tetragonal potassium zirconium tungsten oxide (K2ZrWO6) (P4/mmm, #123), 12 GPa
functional: revTPSS
theoretical band gap: 0.00 eV

HfSSe, 2D sheet
functional: r²SCAN
theoretical band gap: 1.04 eV

hexagonal nickel molybdenum phosphide (NiMoP2) (P63/mmc, #194), under uniaxial strain of -1.2% in the [0001] direction
functional: GGA-PBE
theoretical band gap: 0.00 eV

trigonal platinum tin vanadium selenide (PtSnV2Se8) (P3m1, #156), (0001) plane strained biaxially by +2%, remaining dimensions unchanged
functional: rev-vdW-DF2
theoretical band gap: 0.00 eV

zinc-blende CdSe (F-43m)
functional: HSE06@PBE
theoretical band gap: 1.38 eV
expt.: band gap = 1.7 eV (sphalerite, 300 K, direct)

rhombohedral cobalt iridium nickel silicide (CoIrNi2Si8) (R-3m, #166), under uniaxial strain of -1% in the [0001] direction
functional: GGA-PBEsol
theoretical band gap: 0.00 eV

SnSi3O8 (C2), on the lattice of GeSi3O8
functional: RPBE
theoretical band gap: 3.59 eV

monoclinic In8TeSSe6 (Cm, #8), biaxial ε∥ = +0.8%, (100) plane
functional: r2SCAN+D3(BJ)
theoretical band gap: 0.69 eV

cubic PbCsF3, under uniaxial strain of +0.75% in the [001] direction
functional: HSE
theoretical band gap: 3.70 eV

manganese bismuth sulfide (MnBi2S4), 2D sheet, +1% in-plane biaxial strain
functional: PBEsol+U
theoretical band gap: 1.01 eV

KYTi2O6 (Amm2)
functional: HSEsol
theoretical band gap: 3.56 eV

trigonal magnesium cadmium zinc oxide (MgCd2ZnO4) (P3m1, #156), biaxial ε∥ = -1.5%, (0001) plane
functional: HSEsol
theoretical band gap: 1.33 eV

hexagonal lutetium gallium oxide (LuGaO3) (P63/mmc, #194)
functional: HSE06@PBE
theoretical band gap: 4.28 eV

trigonal MgGeN2 (P3m1, #156), biaxial ε∥ = +2%, (0001) plane
functional: HSE
theoretical band gap: 1.19 eV
expt.: MgGeN2 (Pna21): band gap = 4.28 eV (film, optical transmittance)

orthorhombic yttrium niobium oxide (YNbO4) (Cmmm, #65), 4.5 GPa
functional: HSE06@PBE
theoretical band gap: 4.35 eV
expt.: YNbO4 (monoclinic fergusonite, C2/c) at ambient pressure: band gap = 4.56 eV (powder, 300 K, diffuse reflectance)

rhombohedral RbO3Br (R3m, #160)
functional: GW (G0W0 from PBE)
theoretical band gap: 6.19 eV

rhombohedral lithium niobium oxide (Li7NbO6) (R3, #146), biaxial ε∥ = +2%, (0001) plane
functional: HSE06@PBE
theoretical band gap: 5.77 eV

orthorhombic hafnium zirconium titanium nitride (HfZrTiN3) (Imm2, #44)
functional: revPBE
theoretical band gap: 0.00 eV

triclinic ordered Mg0.25Zn0.75O (P1, #1), Cm configuration, 42% heteroatomic pairs
functional: PBE0@PBE
theoretical band gap: 3.73 eV
expt.: Mg0.25Zn0.75O (alloy, P63mc): band gap = 3.83 eV (film, optical absorption)

hexagonal magnesium zinc oxide (MgZn2O3) (P63mc, #186), 12 GPa
functional: WC
theoretical band gap: 1.47 eV
expt.: MgZn2O3 (alloy, P63mc): band gap = 3.99 eV (film, optical transmission)

monoclinic beryllium gallium oxide (BeGa2O4) (P21/m, #11), biaxial ε∥ = +1.2%, (001) plane
functional: r²SCAN
theoretical band gap: 3.40 eV

As3Sb (Pm)
functional: PBE0
theoretical band gap: 0.00 eV

wurtzite InN, (0001) plane strained biaxially by +1.5%, remaining dimensions unchanged
functional: LDA
theoretical band gap: 0.00 eV
expt.: unstrained InN (P63mc): band gap = 0.7 eV (300 K, direct)

Sc2ZnSnO6 (P-6m2), at 2 GPa
functional: HSE
theoretical band gap: 1.64 eV